Computed values

crystal  symmetry  case  theory  remark  result  experiment
rhombohedral Cr2S3 (chromium(III) sulfide)  R-3  -  SCAN  -  calculated maximum bandgap in the neighbourhood of the Fermi energy 0.905 eV; calculated electronic gap between occupied and empty levels 0.905 eV  band gap 0.98 eV (powder, UV-Vis absorption)
trigonal Na14Mn2O9  P-3  neutral V_Na (site 3 of 3), 25-atom cell  SCAN  -  calculated maximum bandgap in the neighbourhood of the Fermi energy 0.502 eV; calculated electronic gap between occupied and empty levels 0.230 eV  -
β-Y2Si2O7  C2/m  neutral O vacancy (site 2 of 3), 33-atom cell  PBEsol0  -  calculated maximum bandgap in the neighbourhood of the Fermi energy 5.996 eV; calculated electronic gap between occupied and empty levels 5.996 eV  -
trigonal W4Se7Te  P3m1  Sb_Se (site 2 of 7), 1 in 28  r2SCAN  -  calculated maximum bandgap in the neighbourhood of the Fermi energy 0.863 eV; calculated electronic gap between occupied and empty levels 0.000 eV  -
2H-WS2  P63/mmc  under +2% of biaxial strain in the (0001) plane  HSE06  -  calculated maximum bandgap in the neighbourhood of the Fermi energy 1.420 eV; calculated electronic gap between occupied and empty levels 1.420 eV  unstrained WS2 (P63/mmc): band gap 1.4 eV (indirect, bulk)
α-silicon nitride  P31c  neutral Si_i, 28-atom cell  GLLB-SC  doubtful  calculated maximum bandgap in the neighbourhood of the Fermi energy 2.104 eV  undoped Si3N4 (P31c): optical gap 5.6 eV (powder, diffuse reflectance edge)
akdalaite (HAl5O8)  -  -  LDA  -  calculated maximum bandgap in the neighbourhood of the Fermi energy 4.915 eV; calculated electronic gap between occupied and empty levels 4.915 eV  -
rhombohedral ZnInGaO4 (indium gallium zinc oxide)  R3m  -  AM05  -  calculated maximum bandgap in the neighbourhood of the Fermi energy 1.272 eV; calculated electronic gap between occupied and empty levels 1.272 eV  ZnInGaO4 (R-3m): band gap 3.27 eV (powder, optical gap)
trigonal MgCd2Se3  P3m1  S_Se (next to 4 Cd), 1 in 12  PBE0@PBE  -  calculated maximum bandgap in the neighbourhood of the Fermi energy 2.527 eV; calculated electronic gap between occupied and empty levels 2.527 eV  -
monoclinic MgCd4Se5  Cm  neutral V_Se (site 1 of 5), 30-atom cell  HSE06@PBE  -  calculated maximum bandgap in the neighbourhood of the Fermi energy 1.470 eV; calculated electronic gap between occupied and empty levels 1.470 eV  -
orthorhombic lanthanum dititanate  Cmc2_1  neutral O_i, 44-atom cell  r2SCAN  -  calculated maximum bandgap in the neighbourhood of the Fermi energy 3.288 eV; calculated electronic gap between occupied and empty levels 3.288 eV  undoped La2Ti2O7 (monoclinic perovskite, P21): band gap 3.8 eV
tetragonal GaP (gallium phosphide)  I-4m2  As_P, under +2.4% of biaxial strain in the (001) plane, 1 in 16  HSE06@PBE  -  calculated maximum bandgap in the neighbourhood of the Fermi energy 1.941 eV; calculated electronic gap between occupied and empty levels 1.941 eV  undoped GaP (phase not stated): band gap 2.25 eV (298 K, from conductivity slope or optical absorption edge, not stated which)
In4Ga2PAs5  P3m1  -  LAK  -  calculated maximum bandgap in the neighbourhood of the Fermi energy 0.646 eV; calculated electronic gap between occupied and empty levels 0.646 eV  -
TeSe5  P1  Sb substituting for Se (site 3 of 5), 1 in 25  SCAN  -  calculated maximum bandgap in the neighbourhood of the Fermi energy 0.521 eV; calculated electronic gap between occupied and empty levels 0.000 eV  -
rhombohedral Sn3Ge3N8  R-3m  -  LDA  -  calculated maximum bandgap in the neighbourhood of the Fermi energy 1.085 eV; calculated electronic gap between occupied and empty levels 1.085 eV  -
triclinic Ga4Al3As7  P1  -  PBEsol  -  calculated maximum bandgap in the neighbourhood of the Fermi energy 1.152 eV; calculated electronic gap between occupied and empty levels 1.152 eV  -
Hg4TeS3  P-43m  neutral Te vacancy, 32-atom cell  LDA  -  calculated maximum bandgap in the neighbourhood of the Fermi energy 0.339 eV; calculated electronic gap between occupied and empty levels 0.339 eV  -
trigonal MgZn5S4Te2  P3m1  -  HSE06@PBE  -  calculated maximum bandgap in the neighbourhood of the Fermi energy 1.004 eV; calculated electronic gap between occupied and empty levels 1.004 eV  -
rhombohedral AlInGa2O6  R3  -  HSE06+D3(BJ)  -  calculated maximum bandgap in the neighbourhood of the Fermi energy 4.462 eV; calculated electronic gap between occupied and empty levels 4.462 eV  -
MgZnO2  P-4m2  neutral O vacancy, 32-atom cell  rev-vdW-DF2  -  calculated maximum bandgap in the neighbourhood of the Fermi energy 2.156 eV; calculated electronic gap between occupied and empty levels 2.156 eV  Mg0.5Zn0.5O (alloy): band gap 4.5 eV (film, metastable solid solution)
cubic Eu3Sb5O12  I-43m  neutral O_i, 40-atom cell  HSE06  doubtful  calculated maximum bandgap in the neighbourhood of the Fermi energy 1.848 eV  -
rhombohedral HfSiC2  R3m  P_C (next to 3 Hf and 1 Si), under +2.25% of biaxial strain in the (0001) plane (on the ordered crystal's own axes), 7.14% P  HSEsol  doubtful: the moment doesn't fit the electron count, so bands are partly filled on this k-mesh  calculated maximum bandgap in the neighbourhood of the Fermi energy 1.239 eV; calculated electronic gap between occupied and empty levels 0.000 eV; total spin moment per cell 0.521 Bohr magnetons; maximum local spin moment 0.046 Bohr magnetons  -
tetragonal Sr2ZnN2  I4/mmm  Ag_Zn, 1 in 5  PBEsol  -  calculated maximum bandgap in the neighbourhood of the Fermi energy 0.802 eV; calculated electronic gap between occupied and empty levels 0.000 eV  -
hexagonal LaYH6O6  P-6  -  HSE06  -  calculated maximum bandgap in the neighbourhood of the Fermi energy 5.463 eV; calculated electronic gap between occupied and empty levels 5.463 eV  -
beta-gallium selenide  -  Cl_Se, under +2.4% of biaxial strain in the (0001) plane, 1 in 16  PBE+D3(BJ)  doubtful: the moment doesn't fit the electron count, so bands are partly filled on this k-mesh  calculated maximum bandgap in the neighbourhood of the Fermi energy 0.257 eV; calculated electronic gap between occupied and empty levels 0.000 eV  undoped GaSe (P63/mmc): band gap 2.0 eV
rhombohedral ScGaAlInO6  R3  Si_Al, 1 in 4  rVV10  -  calculated maximum bandgap in the neighbourhood of the Fermi energy 3.079 eV; calculated electronic gap between occupied and empty levels 0.000 eV  -
monoclinic ZnWO4 (zinc tungstate)  P2/c  neutral V_W, 24-atom cell  HSEsol  -  calculated maximum bandgap in the neighbourhood of the Fermi energy 1.345 eV; calculated electronic gap between occupied and empty levels 0.000 eV; total spin moment per cell 6 Bohr magnetons; maximum local spin moment 1.089 Bohr magnetons  -
cubic lead fluoride  -  Ba_Pb, 1 in 8  PBEsol  -  calculated maximum bandgap in the neighbourhood of the Fermi energy 4.460 eV; calculated electronic gap between occupied and empty levels 4.460 eV  undoped PbF2 (Fm-3m): band gap 5.84 eV (298 K, reflectance)
monoclinic Cd4SSe3  Pm  As_Se (site 3 of 3), 8.33% As  LDA  -  calculated maximum bandgap in the neighbourhood of the Fermi energy 0.349 eV; calculated electronic gap between occupied and empty levels 0.000 eV  -
cadmium thiogallate (CdGa2S4)  -  Si_Ga (site 2 of 2), 1 in 10  revPBE  -  calculated maximum bandgap in the neighbourhood of the Fermi energy 2.230 eV; calculated electronic gap between occupied and empty levels 0.000 eV  undoped CdGa2S4 (I-4): band gap 3.44 eV (298 K, direct; nature of gap disputed, absorption)
monoclinic ScAlN2  C2/m  Cd_Al, under +1% of biaxial strain in the (11-20) plane ({110} on the underlying cubic axes), 11.1% Cd  RPBE  -  calculated maximum bandgap in the neighbourhood of the Fermi energy 1.022 eV; calculated electronic gap between occupied and empty levels 0.000 eV  -
trigonal SnSi5C6  P3m1  -  WC  -  calculated maximum bandgap in the neighbourhood of the Fermi energy 0.662 eV; calculated electronic gap between occupied and empty levels 0.662 eV  -